KAlTiO4 in P6_3; hybrid DFT (HSE06); theoretical band-gap energy 6.01 eV
SmPd2O4 in I4_1/a; DFT (PBE); density 8.07 g cm⁻³; E_compound − E_competing phases -57 meV per atom; density of states at the Fermi level 0.66 per eV per atom
Au2HgIn2Sn in R3m; DFT (r2SCAN); bulk modulus B 67 GPa
CaRu2Zn3 in P6/mmm; DFT (r2SCAN); magnetic moment 0.00 μ_B/atom
LiMnTiBr6 in P312; r2SCAN+U+rVV10; density 4.21 g cm⁻³; E_compound − E_competing phases 27 meV per atom
cristobalite-type BPO4 in I-4; DFT (r2SCAN); mean atomic volume 10.5 Å^3/atom; vs experimental value: volume 10.38 Å³/atom (diffraction)
W2MnB2 in Immm; DFT (r2SCAN); heat of formation -0.38 eV per atom
Ni(OH)2 in Cm; r2SCAN+U+rVV10; density 4.16 g cm⁻³; E_compound − E_competing phases -18 meV per atom; vs experimental value: Ni(OH)2 (theophrastite, P-3m1): density 3.95 g/cm³ (calculated from X-ray cell)